First-principles data

CaMn2Te3 (P-3m1), neutral Te vacancy (V_Te) (next to 3 Ca and 3 Mn), 24-atom host supercell; DFT-PBE (remark: not the ground state); mean density of states in a window of roughly ±0.4 eV centred on EF 0.301 states/eV per atom; spin polarization ratio near the Fermi energy -49.03 %; total magnetic moment per cell 37.96 μ_B; max. atomic spin moment ms 4.734 μ_B
ordered AlAs0.5Sb0.5 (P3m1); PBE0@PBE; theoretical VBM–CBM gap 1.57 eV
Cs3P2BrCl8 (C2/m); DFT-PBEsol; harmonic average of the effective mass of holes over crystal directions 0.910 m_e; alloy formation enthalpy from the P-3m1 parent compounds Cs3P2Cl9 and Cs3P2Br9 0.543 meV atom⁻¹
ordered AlP0.25As0.5Sb0.25 (Pm), Te incorporated on the Sb sublattice (Te_Sb), 1-in-4 replacement; LAK (remark: doubtful: it includes the strain energy of another functional's geometry); energy of substitution 0.80 eV
chalcopyrite-type ZnGeP2; DFT (r2SCAN); mass per unit volume 4.178 g/cm³; ⟨dNN⟩ 2.339 Å; unit-cell edge length a 5.444 Å; c-axis length 10.72 Å; mean interatomic distance between phosphorus and its 4 nearest neighbouring atoms 2.346 Å [measured: density 4.04 g/cm³ (chalcopyrite, 298 K), a = 5.465 Å]
ordered HfTa0.5Nb0.5N2 (P3m1), Zr incorporated on the Ta sublattice (Zr_Ta), 1-in-4 replacement; PET-MAD-S 1.6 (machine-learned potential); energy of substitution -1.38 eV
ReSTe (I-4m2), In substituting for Re, 1 in 8; DFT-PBE (remark: doubtful: the moment doesn't fit the electron count, so bands are partly filled on this k-mesh); theoretical occupied-unoccupied gap 0.000 eV
hexagonal close-packed Li; PET-MAD-S 1.6 (machine-learned potential); cell volume per atom 21.1 Å^3/atom [measured: volume 21.34 Å³/atom (78 K, diffraction)]